compound & space group & case & method & remark & result & observed \\
\hline
Hg6Si2O7 & C2/m & Pb substituting for Hg (site 2 of 2), 1 in 12 & PET-OMat-S (machine-learned potential) & - & substitution energy -0.24 eV & - \\
Sn2S3Se & P3m1 & - & r2SCAN+D3(BJ) & - & lattice constant a 3.700 Å; lattice constant c 12.06 Å & - \\
tetragonal PtCuAl$_{4}$ intermetallic & I422 & (100) facet, 6.1 Å film & PBEsol & doubtful & density of states within about 0.2 eV of the Fermi level 0.519 states/eV per atom & - \\
InGaAlAs3 & P3m1 & - & PET-OMat-S (machine-learned potential) & - & elastic constant C44 29.12 GPa; Poisson's ratio (Hill average) 0.258; Vickers hardness (empirical estimate) 4.927 GPa & - \\
GaAlO3 & R3c & neutral Al vacancy, 40-atom cell & LDA & - & net spin moment of the cell 3 μB; largest spin moment on one atom 0.241 μB & - \\
MgHg2ZnS4 & Pmm2 & - & MACE-MPA-0+D3(BJ) (machine-learned potential) & - & formation energy -0.68 eV/atom & - \\
cubic ReSTe (001) surface & F$\bar{4}$3m & 10.0 Å film & PET-OMAD-S+D3(BJ) (machine-learned potential) & - & surface energy 1.01 J/m2 & - \\
hexagonal niobium carbide (NbC) & P6$_{3}$/mmc & (10$\bar{1}$0) facet, 8.1 Å film & r2SCAN & - & surface energy 2.60 J/m2 & NbC (Fm-3m): mean surface energy 2.35 J/m² \\
tetragonal ordered Zr$_{0.5}$Ti$_{0.5}$O$_{2}$ & I4$_{1}$/amd & - & revPBE & doubtful: it includes the strain energy of another functional's geometry & formation energy -3.00 eV/atom & ZrTiO4 (alloy, Pbcn): formation enthalpy -2024 kJ/mol (298 K, oxide-melt solution calorimetry) \\
tetragonal magnesium tantalum nitride (MgTaN$_{2}$) & P4/mmm & (110) facet, 8.7 Å film & PET-OMAD-S (machine-learned potential) & - & surface energy 1.22 J/m2 & - \\
monoclinic palladium tantalum niobium sulfide (PdTaNbS$_{6}$) & Cm & two-dimensional (2D) nanosheet, 2 layers & PBE+D3(BJ) & - & cleavage energy 0.54 J/m2 & - \\
trigonal ordered GaTe$_{0.5}$Se$_{0.5}$ & P3m1 & two-dimensional (2D) nanosheet, 1 layer & PBE+D3(BJ) & - & mean distance to the nearest neighbour 2.514 Å; height between the outermost atoms 4.907 Å; lattice constant a 3.932 Å & - \\
trigonal GeC$_{5}$ (11$\bar{2}$0) surface & P3m1 & 4.1 Å film & SCAN & doubtful: it includes the strain energy of another functional's geometry & surface energy 1.45 J/m2 & - \\
Ag2CuSn & Pmn21 & (100) surface, 9.2 Å film & PBEsol & - & density of states within about 0.2 eV of the Fermi level 0.248 states/eV per atom & - \\
tetragonal TiHfPbSrO$_{6}$ & I$\bar{4}$ & - & LDA+U & doubtful & electron effective mass 0.81 m_e & - \\
Ta2Nb4C3 & Cm & neutral Ta vacancy (site 2 of 2), 27-atom cell & r2SCAN & - & density of states within about 0.4 eV of the Fermi level 0.425 states/eV per atom & - \\
1T-NiTe$_{2}$ (10$\bar{1}$0) surface & P$\bar{3}$m1 & 16.6 Å film & LDA & doubtful: it includes the strain energy of another functional's geometry & surface energy 0.73 J/m2 & - \\
WNb & Cmmm & (100) surface, 8.0 Å film & LDA & - & density of states within about 0.2 eV of the Fermi level 0.974 states/eV per atom & - \\
trigonal ordered Cd$_{0.5}$Hg$_{0.5}$S & P3m1 & neutral sulfur self-interstitial, 36-atom cell & PBEsol & - & largest shift of a host atom 1.008 Å & - \\
monoclinic GeSnSiN$_{4}$ & Pm & - & HSE06@PBE & - & theoretical band gap 3.07 eV & - \\
rhombohedral SrCu$_{2}$Ga intermetallic & R$\bar{3}$m & cadmium substituting for gallium, 25% Cd & r2SCAN & - & density of states within about 0.4 eV of the Fermi level 0.441 states/eV per atom & - \\
GeBi$_{2}$Te$_{4}$ & - & neutral germanium vacancy in a sheet, 28-atom cell & PBEsol & doubtful & work function 5.26 eV & - \\
tetragonal ordered Ge$_{0.5}$SiSn$_{0.5}$C (100) surface & I$\bar{4}$m2 & 3.5 Å film & r2SCAN & doubtful: it includes the strain energy of another functional's geometry & surface energy 0.91 J/m2 & - \\
cubic rubidium lead chloride (Rb$_{2}$PbCl$_{6}$) & Fm$\bar{3}$m & neutral interstitial hydrogen, 36-atom cell & PBEsol & doubtful: the moment doesn't fit the electron count, so bands are partly filled on this k-mesh & net spin moment of the cell 0.750 μB; largest spin moment on one atom 0.193 μB & - \\
hexagonal ScBa$_{2}$CAs & P$\bar{6}$m2 & - & PET-OMat-S (machine-learned potential) & - & elastic constant C11 40.65 GPa; elastic constant C12 42.05 GPa; elastic constant C13 22.64 GPa; elastic constant C33 77.89 GPa; elastic constant C44 4.57 GPa & - \\
MoIr & P-6m2 & - & PET-OMAD-S (machine-learned potential) & - & volume 14.6 Å³/atom & MoIr (Pmma): volume 14.64 Å³/atom (diffraction) \\
tetragonal hafnium tantalum carbide (HfTaC$_{2}$) & P4/mmm & (110) facet, 4.6 Å film & PET-MAD-S 1.6 (machine-learned potential) & - & surface energy 1.88 J/m2 & - \\
cubic perovskite TiBaO$_{3}$ & - & - & rev-vdW-DF2 & - & volume 13.0 Å³/atom & volume 13.61 Å³/atom (diffraction) \\
molybdenite (MoS$_{2}$) & P6$_{3}$/mmc & neutral molybdenum vacancy, under +1% of biaxial strain in the (0001) plane, 24-atom cell, S-rich & MACE-MPA-0+D3(BJ) (machine-learned potential) & - & formation energy 2.72 eV & - \\
trigonal ordered In$_{0.5}$Ga$_{0.375}$Al$_{0.125}$N & P3m1 & zinc substituting for indium (site 2 of 4), 1 in 12 & r2SCAN & doubtful & net spin moment of the cell 0.093 μB; largest spin moment on one atom 0.013 μB & - \\
cubic perovskite SrTaO3 & Pm-3m & neutral Sr-on-Ta antisite, 40-atom cell & rev-vdW-DF2 & doubtful & density of states within about 0.4 eV of the Fermi level 0.216 states/eV per atom & - \\
cubic GaN (110) surface & - & 7.9 Å film & PBEsol & - & electron affinity 4.26 eV & GaN (P63mc): electron affinity 4.1 eV (n-type) \\